Calculations on Cr substituting for Sn in A15 V3Sn (space group Pm-3n) (1 in 8) with r2SCAN yield a unit-cell parameter a of 4.905 Å, a mean distance between the dopant and its 12 nearest neighbours of 2.629 Å and a volume change per atom of -1.791 %.
With PBEsol, we obtain for a neutral V$_\text{Pt}$ center in Pt$_2$Se$_2$Y$_7$ (space group Imm2, #44) (33-atom supercell) a density of states within about 0.4 eV of the Fermi energy of 0.911 states/eV per atom.
Calculations on a neutral Pd vacancy (site 4 of 5) in Pd14InSb (space group P4/mmm) (32-atom cell, from the pure elements) with HSE06 (remark: doubtful: it includes the strain energy of another functional's geometry) yield an E$_{form}$ of 1.6 eV.
With PET-MAD-S 1.6 (machine-learned potential), we obtain for Br$_2$Cl$_2$MgRb$_2$ (space group I4/mmm, #139) (remark: without LO-TO splitting) an ω$_{max}$(Γ) of 252 cm-1.
With HSEsol, we obtain for a neutral V$_\text{Se}$ center (next to 3 Cd and 3 Sn) in CdSe$_4$Sn$_3$ (space group R$\bar{3}$m, #166) (32-atom supercell) a calculated E$_{LUMO}$ − E$_{HOMO}$ of 0.054 eV.
Calculations on a (100) film of Na3H2I (about 9 Å thick (on the ordered crystal's own axes), with K for the outermost Na) with HSE06 yield a calculated VBM–CBM gap of 3.9 eV.
Calculations on Ba$_4$GeSi (space group R$\bar{3}$m, #166) with PET-MAD-S 1.6 (machine-learned potential) yield a ΔH$_f$ of -0.6 eV per atom.
Calculations on a (11$\bar{2}$0) surface slab of CuO$_2$Sc (~10 Å thick, outermost Sc replaced by Y) with HSEsol yield an electron affinity of 1.1 eV.
Calculations on a La$_\text{Hf}$ center (13-fold site) in Hf$_5$Te$_4$ (space group I4/m, #87) (with 10% lanthanum) with HSE06 yield a density of states within about 0.4 eV of the Fermi energy of 0.506 states/eV per atom.
Calculations on a Ge$_\text{Sb}$ center in Cu$_2$Sb$_2$SnSr (space group P$\bar{3}$m1, #164) (1 out of 8) with r2SCAN+SOC yield a substitution energy of 0.5 eV.
Calculations on BaS$_6$ (space group C2/c, #15) with PBEsol yield a volume per atom of 26 Å3/atom.
Measurements on Hf (P63/mmc) find a volume of 22.38 Å³/atom (diffraction). With PBEsol, we obtain for β-hafnium metal a volume per atom of 21 Å3/atom.